Simulation summary

HSE06 predicts that Cd2Zn2Se3Te [Pm] (+4.5% shear strain between [001] and [010]) has a calculated E$_{g}$ (direct) of 1.596 eV, an energy relative to the unstrained structure of 3.359 meV atom⁻¹ and a shearing stress (τ) of 0.868 GPa.

HSE06 gives zinc-blende ZnSe [F$\bar{4}$3m] (+1.5% axial strain in the [001] direction) a calculated E$_{g}$ (direct) of 2.380 eV. In the lab, unstrained ZnSe (zincblende, F-43m) shows a band gap of 2.82 eV (direct).

PBEsol predicts that the hafnium tin oxide HfSn$_{3}$O$_{8}$ [P$\bar{4}$m2] (-1% axial strain in the [001] direction) has a calculated E$_{g}$ (direct) of 2.429 eV.

r2SCAN50 predicts that AlSiCN [P3m1] ((0001) biaxial strain, ε = -1.2%) has a calculated E$_{g}$ (direct) of 8.300 eV.

optB88-vdW gives NaInO2 [I-42d] a calculated E$_{g}$ (direct) of 1.439 eV. Measurements on NaInO2 (rhombohedral delafossite, R-3m) find a band gap of 3.9 eV (powder, diffuse reflectance spectroscopy).

DD-r2SCANH gives the cesium scandium aluminum telluride Cs$_{2}$ScAlTe$_{4}$ [C2] ((001) biaxial strain, ε = +1%) a calculated E$_{g}$ (direct) of 3.743 eV.

PBE0 predicts that GeSiO$_{4}$ [I4$_{1}$md] (+2% strain along [110], no Poisson relaxation) has a calculated E$_{g}$ (direct) of 5.780 eV.

revPBE0 gives monoclinic AlNbO$_{4}$ (+2% biaxial (001) strain at constant perpendicular cell length) a calculated E$_{g}$ (direct) of 6.097 eV.

HSE03 gives CoIr$_{3}$Sb$_{4}$Te$_{4}$ [R3] ((0001) biaxial strain, ε = -1.2%) a calculated E$_{g}$ (direct) of 1.217 eV.

HSE06 predicts that SrHfNb2O8 [P-3m1] (on the lattice of SrHfV2O8) has a calculated E$_{g}$ (direct) of 5.912 eV.

PBEsol gives Ga3AlP4 [R3m] a calculated E$_{g}$ (direct) of 1.699 eV.

r2SCANh gives AlTe [R-3m] a calculated E$_{g}$ (direct) of 2.486 eV.

optB86b-vdW predicts that Pb$_{2}$SnSSe$_{2}$ [P$\bar{3}$m1] (remark: doubtful: the gap is so narrow that the bands may be crossed or inverted) has a calculated E$_{g}$ (direct) of 0.032 eV.

HSE06 predicts that Mg$_{2}$PH [R$\bar{3}$m] has a calculated E$_{g}$ (direct) of 3.601 eV.

HSE06 gives Pb5S4Te [R-3m] (-2% biaxial strain in the (11-20) plane) a calculated E$_{g}$ (direct) of 0.754 eV, an energy relative to the unstrained structure of 7.388 meV atom⁻¹ and an average in-plane stress (σ$_{xx}$ + σ$_{yy}$)/2 (tensile > 0) of -2.176 GPa.

HSE06 predicts that K2Li2ThO4 [C2/m] (-1.5% biaxial strain in the (001) plane) has a calculated E$_{g}$ (direct) of 4.749 eV.

optB88-vdW predicts that the barium strontium calcium germanide BaSrCa$_{2}$Ge$_{2}$ [Pmn2$_{1}$] has a calculated E$_{g}$ (direct) of 0.321 eV.

SCAN gives the cesium sodium zinc phosphide CsNaZn$_{2}$P$_{2}$ [P$\bar{3}$m1] a calculated E$_{g}$ (direct) of 1.238 eV.

HSE12 gives the hafnium lead oxide Hf$_{3}$PbO$_{8}$ [Immm] ((001) biaxial strain, ε = -3%) a calculated E$_{g}$ (direct) of 4.019 eV.

EV93 predicts that SiO$_{2}$ [C2] (-1.5% axial strain in the [100] direction) has a calculated E$_{g}$ (direct) of 5.789 eV. Measurements on unstrained SiO2 (P42/mnm) find an optical gap of 8.75 eV (single crystal, 290 K, optical absorption threshold).

TPSS predicts that Sr$_{3}$BeN$_{2}$O [P4/mmm] has a calculated E$_{g}$ (direct) of 1.143 eV.

DD-RSH-CAM gives K$_{3}$ClBr$_{2}$ [P$\bar{3}$m1] (pressure: 0.5 GPa) a calculated E$_{g}$ (direct) of 8.012 eV.

HSE06 gives CsGeTlCl$_{6}$ [P312] a calculated E$_{g}$ (direct) of 2.670 eV.

vdW-DF-cx predicts that InGa$_{3}$P$_{3}$As [R3m] has a calculated E$_{g}$ (direct) of 0.375 eV.

HSE06 predicts that Cs2TeO3 [P321] has a calculated E$_{g}$ (direct) of 4.891 eV.

r²SCAN predicts that the gold aluminum gallium oxide Au$_{3}$AlGa$_{2}$O$_{6}$ [C2/m] (keeping the Ag$_{3}$AlGa$_{2}$O$_{6}$ lattice) has a calculated E$_{g}$ (direct) of 0.817 eV.

r2SCANh predicts that Ba$_{4}$BiAsO$_{8}$ [Cmmm] (keeping the Ba$_{4}$BiSbO$_{8}$ lattice) has a calculated E$_{g}$ (direct) of 2.804 eV.

HSE06 predicts that SnGeS$_{4}$ [P$\bar{4}$2c] (keeping the SnGeSe$_{4}$ lattice) has a calculated E$_{g}$ (direct) of 2.270 eV.

DSH gives BaMgPF [P4/nmm] (keeping the BaMgAsF lattice) a calculated E$_{g}$ (direct) of 3.011 eV.

PBEsol gives the cadmium zinc sulfide Cd$_{3}$ZnS$_{4}$ [P$\bar{4}$3m] (pressure: 6 GPa) a calculated E$_{g}$ (direct) of 1.397 eV.

HSE06 predicts that chalcopyrite CuAlSe2 [I-42d] has a calculated E$_{g}$ (direct) of 2.298 eV. In the lab, it shows a band gap of 2.67 eV (chalcopyrite, 298 K).

PBEsol predicts that rock-salt CaSe [Fm$\bar{3}$m] has a calculated E$_{g}$ (direct) of 2.842 eV. Experimentally, CaSe (Fm-3m) has a smallest direct gap of 4.9 eV (NaCl type, single crystal, 2 K, direct gap at X point).